Calculated properties

Within HSE03, NaGe3P3 in Pmc21 (-3% biaxial strain in the (001) plane) (remark: doubtful: the step to a band edge, which was taken from another method's bands, may not hold here) is found to have a calculated band gap of 1.59 eV. As measured, unstrained NaGe3P3 (Pmc21) has a band gap of 2.06 eV (powder, diffuse reflectance).

intermetallic MnPdPtNi₉ in P4mm was studied in PBEsol, where its calculated band gap equals 0.00 eV.

Within r2SCAN, intermetallic CoCu in C2/m is found to have a calculated band gap of 0.00 eV.

ottemannite tin sesquisulfide was studied in rev-vdW-DF2, where its calculated band gap equals 0.47 eV. When Sn2S3 (Pnma) is measured, the band gap is 1.1 eV (single crystal, XPS and inverse photoemission).

Pt₃Ge (platinum germanide) in C2/m (at 3 GPa) was studied in r2SCAN, where its calculated band gap equals 0.00 eV.

ClPW in P6̄m2 (at 2 GPa) was studied in optB86b-vdW, where its calculated band gap equals 0.00 eV.

cubic barium zirconate was studied in HSE06, where its calculated band gap equals 4.76 eV. Experimentally, it has a band gap of 5.1 eV (powder, UV-vis diffuse reflectance).

CdGeHfMgO₆ in R3 was studied in revPBE, where its calculated band gap equals 3.14 eV.

Within r2SCAN, Li₈PbO₆ (octalithium plumbate) in R3̄ (+1.6% axial strain in the [0001] direction) is found to have a calculated band gap of 2.95 eV.

TiVO4 in P-421m (-1.5% uniaxial strain along [110]) was studied in PBEsol, where its calculated band gap equals 0.00 eV.

AsNbO₄ in Pna2₁ (+2.4% axial strain in the [001] direction) was studied in HSE06@PBE, where its calculated band gap equals 4.42 eV.

Within HSE06, B4 magnesium oxide (lattice fixed to that of ZnO) is found to have a calculated band gap of 5.31 eV. Experiment gives unstrained MgO (NaCl type, Fm-3m) a band gap of 8.0 eV.

InGaS₂ (indium gallium sulfide) in P6̄m2 (lattice fixed to that of InGaSe₂) was studied in HSE06@PBE, where its calculated band gap equals 1.18 eV.

Ba₂LaTaO₆ (barium lanthanum tantalum oxide) in R3̄ (at 16 GPa) was studied in GW (G0W0 from PBE), where its calculated band gap equals 5.09 eV.

Ge3Si3N8 in P-6 (-1% uniaxial strain along [0001]) was studied in PBE, where its calculated band gap equals 2.92 eV.

SSe₃Sn₂ in P6̄m2 was studied in HSEsol, where its calculated band gap equals 0.00 eV.

Within revPBE, spinel Mg₂O₄V (antiferromagnetic order between adjacent (001) planes) is found to have a calculated band gap of 0.00 eV.

Within revPBE+D3(BJ), Cd3ZnTe4 in Cm is found to have a calculated band gap of 0.76 eV.

WZ aluminum arsenide was studied in r2SCAN+D3(BJ), where its calculated band gap equals 2.13 eV. Experimentally, AlAs (F-43m) has a band gap of 2.16 eV (approximate).

Within HSE06@PBE, GeO₆Si₂ in C222 ((001) biaxial strain, ε = -0.8%) is found to have a calculated band gap of 6.57 eV.

Within PBEsol, Ba2FeNbO6 in P4/mmm (+3% biaxial strain in the (001) plane) (remark: not the ground state) is found to have a calculated band gap of 0.00 eV.

Within PBEsol, Mo₅CrN₆ (molybdenum chromium nitride) in C2/m ((001) biaxial strain, ε = -3%) is found to have a calculated band gap of 0.00 eV.

Within HSE06+D3(BJ)-ATM, In₂GaAlO₆ (indium gallium aluminum oxide) in P6̄m2 is found to have a calculated band gap of 3.77 eV.

AuInS₃ (gold indium sulfide) in Cc (lattice fixed to that of AuGaS₃) was studied in HSE06@PBE (remark: doubtful: the step to a band edge, which was taken from another method's bands, may not hold here), where its calculated band gap equals 0.81 eV.

A two-dimensional crystal of HfVS₄ (hafnium vanadium sulfide) was studied in HSEsol, where its calculated band gap equals 0.00 eV.

Within LDA, a two-dimensional crystal of B₂InN₃ (uniaxial strain of +3% in the sheet plane, transverse to the shortest primitive vector) is found to have a calculated band gap of 3.21 eV.

Within PBE, O₆Si₂Sn in C222 ((100) biaxial strain, ε = +1.5%) is found to have a calculated band gap of 3.02 eV.

Within GLLB-SC, MgCdTe₂ (magnesium cadmium telluride) in R3m ((0001) biaxial strain, ε = -3%) is found to have a calculated band gap of 2.45 eV.

Within r2SCAN+rVV10, intermetallic Fe₇Ni in P6̄m2 is found to have a calculated band gap of 0.00 eV.

Li₂O (lithium oxide) in Fm3̄m was studied in PBE0@PBE, where its calculated band gap equals 7.30 eV. When it is measured, the band gap is 8.0 eV.

InVO₄ (indium vanadate) in I4₁/a (lattice fixed to that of YVO₄) was studied in PBEsol, where its calculated band gap equals 1.54 eV.

Within rev-vdW-DF2, CuZnO₂ (copper zinc oxide) in P4/nmm (lattice fixed to that of SnZnO₂) is found to have a calculated band gap of 0.00 eV.